Os (space group P63/mmc), at 6 GPa by GGA-PBE (remark: without LO-TO splitting) -> highest phonon wavenumber at q = 0 (without LO–TO splitting) 220 cm-1
Hf2CO (space group P-3m1, trigonal) by r²SCAN (remark: without LO-TO splitting) -> highest phonon wavenumber at q = 0 (without LO–TO splitting) 633 cm-1
Al2Pt (space group I4/mmm) by GGA-PBEsol (remark: without LO-TO splitting) -> highest phonon wavenumber at q = 0 (without LO–TO splitting) 438 cm-1
omega-phase Ti, at 8 GPa by GFN1-xTB (tight binding) (remark: without LO-TO splitting) -> highest phonon wavenumber at q = 0 (without LO–TO splitting) 306 cm-1
Al3BN2P2 (space group P-4m2, tetragonal) by DFT-LDA (remark: without LO-TO splitting) -> highest phonon wavenumber at q = 0 (without LO–TO splitting) 734 cm-1
ordered Zn0.5Hg0.5Se (space group P3m1, trigonal) by GGA-PBE (remark: without LO-TO splitting) -> highest phonon wavenumber at q = 0 (without LO–TO splitting) 195 cm-1
gamma-CuBr by GGA-PBEsol (remark: without LO-TO splitting) -> highest phonon wavenumber at q = 0 (without LO–TO splitting) 144 cm-1 [experiment: highest zone-centre phonon 138 cm⁻¹ (single crystal, 80 K, Raman)]
ZnAl2Se4 (space group I-4) by GGA-PBEsol (remark: without LO-TO splitting) -> highest phonon wavenumber at q = 0 (without LO–TO splitting) 373 cm-1
NaCl-type HfC, at 8 GPa by GGA-PBEsol (remark: without LO-TO splitting) -> highest phonon wavenumber at q = 0 (without LO–TO splitting) 481 cm-1
Cd2ZnSe3 (space group I-4m2) by GGA-PBE (remark: without LO-TO splitting) -> highest phonon wavenumber at q = 0 (without LO–TO splitting) 199 cm-1
fluorite-type LaH2, -0.5% (001) biaxial strain by r²SCAN (remark: without LO-TO splitting) -> highest phonon wavenumber at q = 0 (without LO–TO splitting) 967 cm-1
IrPtNiAl3 (space group P4mm, tetragonal) by SevenNet-l3i5 (machine-learned potential) (remark: without LO-TO splitting) -> highest phonon wavenumber at q = 0 (without LO–TO splitting) 385 cm-1
infinite-layer CaCuO2, at 10 GPa by r²SCAN (remark: without LO-TO splitting) -> highest phonon wavenumber at q = 0 (without LO–TO splitting) 658 cm-1 [experiment: CaCuO2 (infinite-layer, P4/mmm): highest zone-centre phonon 573 cm⁻¹ (film, 300 K, infrared reflectivity)]
ordered Cd0.5Hg0.5S (space group P3m1, trigonal), at 4 GPa by GGA-PBEsol (remark: without LO-TO splitting) -> highest phonon wavenumber at q = 0 (without LO–TO splitting) 317 cm-1
CdTe, -2% (001) biaxial strain by GGA-PBEsol (remark: without LO-TO splitting) -> highest phonon wavenumber at q = 0 (without LO–TO splitting) 148 cm-1 [experiment: unstrained CdTe (F-43m): highest zone-centre phonon 141 cm⁻¹ (Raman scattering)]
fluorite CdF2 by GGA-PBEsol (remark: without LO-TO splitting) -> highest phonon wavenumber at q = 0 (without LO–TO splitting) 301 cm-1 [experiment: highest zone-centre phonon 315 cm⁻¹ (300 K, Raman scattering)]
α-Zr, at 1.5 GPa by PET-OMAD-S (machine-learned potential) (remark: without LO-TO splitting) -> highest phonon wavenumber at q = 0 (without LO–TO splitting) 168 cm-1
PbSb2O6-type CaSb2O6 (space group P-31m, trigonal) by GGA-PBEsol (remark: without LO-TO splitting) -> highest phonon wavenumber at q = 0 (without LO–TO splitting) 648 cm-1
LaSCl (space group P4/nmm, tetragonal) by GGA-PBEsol (remark: without LO-TO splitting) -> highest phonon wavenumber at q = 0 (without LO–TO splitting) 282 cm-1
Nb3Al5 (space group P4/mmm) by r²SCAN (remark: without LO-TO splitting) -> highest phonon wavenumber at q = 0 (without LO–TO splitting) 335 cm-1
TaIrCo2 (space group P4/mmm, tetragonal) by SevenNet-l3i5 (machine-learned potential) (remark: without LO-TO splitting) -> highest phonon wavenumber at q = 0 (without LO–TO splitting) 211 cm-1
LaAuSb2 (space group P4/nmm, tetragonal) by PET-OMAD-S (machine-learned potential) (remark: without LO-TO splitting) -> highest phonon wavenumber at q = 0 (without LO–TO splitting) 149 cm-1
rock-salt ScN, +2.25% biaxial (001) strain at constant perpendicular cell length by WC (remark: without LO-TO splitting) -> highest phonon wavenumber at q = 0 (without LO–TO splitting) 317 cm-1 [experiment: ScN (Fm-3m): highest zone-centre phonon 340.7 cm⁻¹ (film, spectroscopic ellipsometry)]
rock-salt BaS (space group Fm-3m), -1.5% biaxial strain in the (111) plane by GGA-PBEsol (remark: without LO-TO splitting) -> highest phonon wavenumber at q = 0 (without LO–TO splitting) 154 cm-1 [experiment: unstrained BaS (Fm-3m): highest zone-centre phonon 150 cm⁻¹ (infrared reflection TO mode)]